We ran PBE on diamond (C) (at p = 4 GPa) and found that its modulus of rigidity (Hill average) is 528.8 GPa, its aggregate Young's modulus Y (VRH) is 1139 GPa, its single-crystal elastic constant C11 is 1073 GPa, its single-crystal elastic constant C12 is 135.8 GPa and its single-crystal elastic constant C44 is 573.4 GPa. Experimentally, C (Fd-3m) at ambient pressure has a shear modulus of 534 GPa. Experimentally, C (cubic, Fd-3m) at ambient pressure has a C11 of 1076.4 GPa (298 K) and a C12 of 125.2 GPa (298 K). Experimentally, C (diamond, Fd-3m) at ambient pressure has a Young's modulus of 1200 GPa (approximate value) and a C44 of 576 GPa (single crystal, 298 K, adiabatic).

When Cu2LuSi2 in I4/mmm is calculated with PBEsol, the volume per atom is 14.8 Å³ per atom.

We ran PBEsol on wurtzite ZnTe in P63mc (-3.6% biaxial strain in the (0001) plane, other dimensions held) and found that its average nearest-neighbor distance is 2.562 Å, its smallest first-neighbour distance of tellurium is 2.562 Å and its maximum first-shell bond length around tellurium is 2.580 Å.

When HfSiC2 in P-4m2 (-0.75% biaxial strain parallel to (001)) is calculated with r2SCAN, the perpendicular strain ε_⊥ along the (001) normal is 0.633 %.

When GaYN2 in P3m1 is calculated with PBEsol (remark: without LO-TO splitting), the highest Γ-point phonon frequency is 630 cm⁻¹.

When Al3PN2 in Cmc21 is calculated with optB88-vdW (remark: doubtful: it includes the strain energy of another functional's geometry), the formation energy referenced to the P63mc phases of AlN and AlP is 149.4 meV per atom.

We ran revPBE on AlLaGe in I4_1md (+1.2% biaxial strain parallel to (001)) and found that its volume per atom is 24.6 Å³ per atom. When unstrained AlLaGe (I41md) is measured, the volume is 23.23 Å³/atom (diffraction).

When rutile GeO2 (-2.4% biaxial strain parallel to (001)) is calculated with rigid-ion Morse (force field), the lowest optical phonon frequency at Γ (imaginary shown as negative) is 215.8 cm⁻¹.

When rock-salt SrS in Fm-3m (+1.2% uniaxial strain along [111]) is calculated with GW (G₀W₀@PBE), the calculated E_gap is 3.88 eV. Experiment gives unstrained SrS (Fm-3m) a band gap of 4.1 eV.

We ran PBEsol on AlRuTi2 in P4/mmm and found that its lowest optical phonon frequency at Γ (imaginary shown as negative) is 172.2 cm⁻¹, its phonon-limited basal-plane resistivity at room temperature is 54.01 μΩ-cm, its c-axis electron-phonon resistivity at room temperature is 94.28 μΩ-cm and its electron MFP at room temperature is 2.088 nm.

When rocksalt SrO in Fm-3m (at p = 3 GPa) is calculated with PBEsol, the bulk modulus K is 107 GPa. As measured, SrO (Fm-3m) at ambient pressure has a bulk modulus of 91 GPa.

We ran PBEsol on ZnO (+1% biaxial strain parallel to (0001)) and found that its average electron effective mass is 0.14 mₑ. Measurements on unstrained ZnO (P63mc) find an electron mass of 0.27 m_e (mean value).

We ran PBEsol on α-B (-2.4% biaxial strain parallel to (10-10)) and found that its volume per atom is 6.9 Å³ per atom. When unstrained B (R-3m) is measured, the volume is 7.32 Å³/atom (diffraction).

We ran PBEsol on Hg2Na in Fd-3m (constrained to the NaAg2 lattice) and found that its average nearest-neighbor distance is 2.934 Å and its ⟨d_NN⟩ (Hg site, 6-fold coordination) is 2.774 Å.

We ran PBEsol on GaAs (at p = 8 GPa) and found that its a-axis lattice constant is 5.490 Å, its ρ is 5.808 g/cm3, its average nearest-neighbor distance is 2.377 Å, its smallest first-neighbour distance of gallium is 2.377 Å, its maximum first-shell bond length around gallium is 2.377 Å and its relative volume variation is -8.961 %. When GaAs (F-43m) at ambient pressure is measured, a = 5.65 Å (300 K). When GaAs (zincblende, F-43m) at ambient pressure is measured, the density is 5.35 g/cm³ (300 K).

We ran PBEsol on VTaTiC3 in I4mm and found that its volume per atom is 9.9 Å³ per atom.

When Ca3BN3 in P4/mmm (-2.4% biaxial strain parallel to (001)) is calculated with PBE+rVV10L, the volume per atom is 14.2 Å³ per atom. When unstrained Ca3BN3 (P4/mmm) is measured, the volume is 14.78 Å³/atom (diffraction).

We ran LDA on LuY2Na3S6 in C2/m and found that its orientationally averaged effective hole mass (harmonic average) is 0.503 mₑ, its frequency of the highest optical mode at Γ in the computed cell is 283.3 cm⁻¹ and its formation energy referenced to the R-3m phases of NaYS2 and NaLuS2 is 0.972 meV per atom.

We ran PET-OMAD-S+D3(BJ) (machine-learned potential) on Li8SeO3 in Pm-3m and found that its volume per atom is 9.7 Å³ per atom.

When ε-ZrH2 in I4/mmm is calculated with PET-OMat-S (machine-learned potential), the ΔE_f is -0.60 eV atom⁻¹. Experiment gives ZrH2 (I4/mmm) a formation enthalpy of -169 kJ/mol (single crystal, 298 K).

We ran PBEsol on TaMo3 in P4/mmm and found that its in-plane ρλ product is 7.210 10⁻¹⁶ Ω m² and its c-axis resistivity scaling figure of merit (ρ_0λ) is 7.224 10⁻¹⁶ Ω m².

We ran MACE-MPA-0+D3(BJ) (machine-learned potential) on 2H-SnS2 in P-3m1 (-0.75% biaxial strain parallel to (0001)) and found that its strain energy is 1.417 meV per atom and its average in-plane normal stress (+ tensile, − compressive) is -1.396 GPa.

We ran LDA on GaAl2P2As in I-4m2 and found that its calculated E_gap is 1.42 eV.

We ran LDA (VWN) on Pt2CuAg in P4/mmm and found that its near-Fermi-level density of states (DOS, window half-width ≈ 0.2 eV) is 0.861 states/eV per atom and its avg. Fermi velocity v_F is 3.988 10⁵ m/s.